DFT results

Formula, Space group, Case, Method, Average volume per atom [Å3/atom], experimental value
In4AgNi2, R-3m, -, r2SCAN, 20, -
MnLa2O4, Fmmm, -, r2SCAN, 14, -
SnCd4S3Se2, I4/mmm, 1 GPa, LDA, 21, -
Nb3Pt5, P4/mmm, -, r²SCAN+rVV10, 16, -
Ni7Ca3SiGe, R-3m, ordered R-3m structure with 0% unlike-atom pairs, PET-OMat-S (machine-learned potential), 15, -
AuAl3O6, P-1, 2 GPa, r2SCAN, 10, -
In3Se2S, P3m1, 3 GPa, MACE-MPA-0+D3(BJ) (machine-learned potential), 27, -
SnIn2Se2Te2, I-4m2, -, PBEsol, 28, -
In3Cs3P2, R-3m, -, PBEsol, 32, -
In2MgSiSe6, R-3, -, PBEsol, 23, -
W2TaN3, R32, -, HSE06, 10, -
PtNiBa2O6, P3m1, -, PBEsol, 14, -
AlAgMg2Se4, I-42m, -, PBEsol, 25, -
VBa2O3H, Immm, -, HSE06, 15, -
AcInOTe2, P4/nmm, -, HSE06, 28, -
YKCs2Br6, I4/mmm, -, PBEsol, 39, -
CoHf4Zr, P4/mmm, +2.4% uniaxial deformation along [001], PBEsol, 20, -
Bi8PtZnRh2, I4/mmm, -, PET-OMat-S (machine-learned potential), 27, -
IrLi2AgH6, P-3m1, biaxially strained by -1% in the (0001) plane, AM05, 10, -
baddeleyite-type TiO2, P21/c, -, PBEsol, 10, volume 8.68 Å³/atom (diffraction)
CoNiSi4, Pmmn, -1.5% biaxial strain in the (100) plane, r2SCAN, 12, -
In2Ga2B2AsSb5, Pmm2, 3 GPa, PET-OMAD-S (machine-learned potential), 24, -
scheelite NbLuO4, I41/a, biaxially strained by +0.8% in the (001) plane, SevenNet-l3i5 (machine-learned potential), 12, -
Ce4Pt3AuIn2, Amm2, -, HSE06, 23, -